First-principles data

Pb4CdTe5 (lead cadmium telluride) (space group C2/m) (in the Pb4ZnTe5 lattice) was studied in HSE, where its theoretical minimum vertical band gap equals 1.453 eV.
AlGa7Se5S3 (space group P3m1) (biaxially strained by +1.5% in the (0001) plane) was studied in HSE06+D3, where its theoretical minimum vertical band gap equals 1.905 eV, its E_strain equals 3.882 meV/atom and its avg. in-plane stress (+ = tension) equals 1.693 GPa.
Within DD-RSH-CAM, K2Ti4O9 (potassium titanium oxide) (space group C2/m) (ε_[010] = +1.2%, uniaxial) is found to have a theoretical minimum vertical band gap of 6.683 eV. In the lab, unstrained K2Ti4O9 (C2/m) shows a band gap of 3.54 eV (optical absorption edge).
tetragonal TiCaO3 (under uniaxial strain of +1.5% in the [110] direction, other dimensions fixed) was studied in GW (G0W0 from HSE06), where its theoretical minimum vertical band gap equals 4.299 eV. In the lab, unstrained TiCaO3 (orthorhombic perovskite, Pnma) shows a smallest direct gap of 3.5 eV (Gamma-Gamma, approximate).
Within HSE, RbSeO2F (space group P2_1/m) (biaxially strained by +1.6% in the (001) plane) is found to have a theoretical minimum vertical band gap of 5.250 eV, a directional harmonic mean hole mass ⟨1/mh*⟩⁻¹ of 3.752 m_e, an E_strain of 0.944 meV/atom and an avg. in-plane stress (+ = tension) of 0.569 GPa.
Within HSE, ZnCN2 (space group R-3m) is found to have a theoretical minimum vertical band gap of 4.792 eV.
Within GW (G0W0 from r²SCAN), TlAuCdS2 (thallium gold cadmium sulfide) (space group P2/c) is found to have a theoretical minimum vertical band gap of 2.166 eV.
Al4Ga2N3P3 (space group Cm) (+2% (100) biaxial strain, out-of-plane dimension fixed) was studied in AM05, where its theoretical minimum vertical band gap equals 0.332 eV.
Al3InSbAs3 (space group P3m1) (in the GaAl3SbAs3 lattice) was studied in r²SCAN, where its theoretical minimum vertical band gap equals 0.943 eV.
Within HSE, monoclinic AlNbO4 (space group C2/m) (+3% shear strain between [100] and [010]) is found to have a theoretical minimum vertical band gap of 5.463 eV, an E_strain of 2.171 meV/atom and a shear stress of 1.988 GPa.
Within DFT-LDA, SiSe2 (space group P-3m1) (+0.75% biaxial strain in the (0001) plane) is found to have a theoretical minimum vertical band gap of 1.075 eV.
InGaZnO4 (indium gallium zinc oxide) (space group R3m) (biaxially strained by +1.5% in the (10-10) plane) was studied in mBJ, where its theoretical minimum vertical band gap equals 2.832 eV. As measured, unstrained InGaZnO4 (R-3m) has a band gap of 3.27 eV (powder, optical gap).
HfZrSnO6 (space group P3m1) was studied in GGA-PBEsol, where its theoretical minimum vertical band gap equals 3.056 eV.
Ge5Se2I6 (space group C2/m) was studied in r²SCAN+rVV10, where its theoretical minimum vertical band gap equals 1.526 eV.
Within vdW-DF2, YScGa2O6 (yttrium scandium gallium oxide) (space group P-3) is found to have a theoretical minimum vertical band gap of 2.948 eV.
BeP2 (beryllium phosphide) (space group P2_1/c) (under 2.5 GPa pressure) was studied in PBEsol0, where its theoretical minimum vertical band gap equals 2.405 eV.